Calculations on WS₂ (tungsten disulfide) (Pa3̄, No. 205) (at 0.5 gigapascals) with GFN1-xTB (tight binding) yield a volume of 17.8 Å3/atom. In experiments on WS2 (R3m) at ambient pressure, the volume is 17.74 Å³/atom (diffraction).
With optB88-vdW, we obtain for WMoS₄ (P6̄m2, No. 187) ([0001] axis strained uniaxially by +1.2%) a volume of 18.7 Å3/atom.
With PBE, we obtain for MgZn₄SeTe₄ (Imm2, No. 44) ([001] axis strained uniaxially by +2.4%) a volume of 29.4 Å3/atom.
With PBE, we obtain for MoIrSiGe (Pmm2, No. 25) a volume of 14.3 Å3/atom.
Calculations on TiAgCoAl (P4mm, No. 99) with PBE yield a volume of 14.6 Å3/atom.
With MACE-MPA-0 (machine-learned potential), we obtain for Li₂HCl (R3̄m, No. 166) a volume of 13.3 Å3/atom.
Calculations on tetragonal SrTiO3 (I4/mcm) with PBEsol yield a volume of 11.8 Å3/atom. As measured, it has a volume of 11.84 Å³/atom (diffraction).
Calculations on In2AlAs2Sb (P3m1) (at 2 GPa) with r2SCAN yield a volume of 27.8 Å3/atom.
With PBEsol, we obtain for CaNi₅ (P6/mmm, No. 191) a volume of 13.2 Å3/atom.
With PBE, we obtain for RbKCd2F6 (Fm-3m) a volume of 17.9 Å3/atom.
Calculations on Pb₆O (P3̄1c, No. 163) (-2% (0001) biaxial strain) with PBE yield a volume of 28.6 Å3/atom.
Calculations on Ta₃VS₁₀ (Pm, No. 6) with LDA yield a volume of 22.6 Å3/atom.
With LDA, we obtain for ZrHfO4 (I-4m2) a volume of 13.8 Å3/atom.
Calculations on Ga₂AlAs₃ (I4̄m2, No. 119) with vdW-DF-cx yield a volume of 23.6 Å3/atom.
Calculations on δ3-molybdenum mononitride (+2% (0001) biaxial strain) with PBE yield a volume of 10.4 Å3/atom. Experimentally, unstrained MoN (P63mc) has a volume of 10.01 Å³/atom (diffraction).
With PBEsol, we obtain for Be₃Ti (R3̄m, No. 166) a volume of 10.0 Å3/atom.